According to HSE06 hybrid DFT, CuInSn [P4<sub>2</sub>/mmc] has a mean atomic volume of 22 A^3/atom.
At the MACE-MPA-0 (machine-learned potential) level, NiAu [R-3m] shows a mean atomic volume of 15 A^3/atom.
According to SOGGA11, Br<sub>4</sub>I<sub>2</sub>Rb<sub>2</sub>Te [I4/m] has a mean atomic volume of 52 A^3/atom.
At the r2SCAN meta-GGA level, GaInP<sub>3</sub>Y [P6<sub>3</sub>mc] shows a mean atomic volume of 26 A^3/atom.
According to PET-MAD-S 1.6 (machine-learned potential), Ba2ZnWO6 [Fm-3m] has a mean atomic volume of 13 A^3/atom. Experiment gives it a volume of 13.37 Å³/atom (diffraction).
According to DFT (PBEsol), LaCd [Cmcm] has a mean atomic volume of 28 A^3/atom. When LaCd (Pm-3m) is measured, the volume is 29.66 Å³/atom (diffraction).
At the r2SCAN+rVV10 level, C<sub>2</sub>GaMo<sub>4</sub>Zn [P-6m2] shows a mean atomic volume of 13 A^3/atom.
According to PET-MAD-S 1.6 (machine-learned potential), Ag<sub>7</sub>P [Fm-3m] has a mean atomic volume of 17 A^3/atom.
According to DFT (PBEsol), Ag<sub>4</sub>CaP<sub>2</sub> [Cmmm] (+1.6% biaxial strain in the (001) plane) has a mean atomic volume of 18 A^3/atom.
According to DFT (PBEsol), ZrS [P4/nmm] (+1% biaxial strain in the (001) plane) has a mean atomic volume of 18 A^3/atom. Measurements on unstrained ZrS (P4/nmm) find a volume of 19.88 Å³/atom (diffraction).
At the HSE06 hybrid DFT level, C4Nb5Mo3 [Cm] shows a mean atomic volume of 13 A^3/atom.
According to DFT (PBEsol), GaRh<sub>2</sub>Zr [I4/mmm] has a mean atomic volume of 15 A^3/atom.
According to DFT (PBEsol), B<sub>2</sub>Cr<sub>2</sub>In [Cmmm] has a mean atomic volume of 11 A^3/atom.
According to DFT (PBEsol), CuRhZr<sub>4</sub> [Cmmm] has a mean atomic volume of 19 A^3/atom.
At the r2SCAN+rVV10 level, Ba5Sb4 [Cmce] shows a mean atomic volume of 41 A^3/atom.
At the rSCAN level, AgIn<sub>2</sub> [Fm-3m] shows a mean atomic volume of 24 A^3/atom. In the lab, AgIn2 (I4/mcm) shows a volume of 22.17 Å³/atom (diffraction).
According to MACE-MPA-0 (machine-learned potential), MgFeNi2C [P4/mmm] (-1% uniaxial strain along [100]) has a mean atomic volume of 11 A^3/atom.
At the DFT-LDA level, Cd<sub>2</sub>CuGaS<sub>4</sub> [I-4] shows a mean atomic volume of 21 A^3/atom.
According to vdW-DF3-opt2, CaScGa [P4/nmm] has a mean atomic volume of 25 A^3/atom.
According to MEAM (force field), Cu3Au-type Ni<sub>3</sub>Pt (+1.5% biaxial strain in the (001) plane) has a mean atomic volume of 12 A^3/atom.
According to GFN1-xTB (tight binding), In2Al3As3P2 [R3m] has a mean atomic volume of 23 A^3/atom.
According to DFT-LDA, BiHgNaSr [F-43m] has a mean atomic volume of 28 A^3/atom.
According to rev-vdW-DF2, Au<sub>2</sub>GeZn [Fm-3m] has a mean atomic volume of 17 A^3/atom.
At the DFT-LDA level, Mg<sub>3</sub>Te<sub>5</sub>Zn<sub>2</sub> [I-4m2] (+2.25% uniaxial strain along [001]) shows a mean atomic volume of 31 A^3/atom.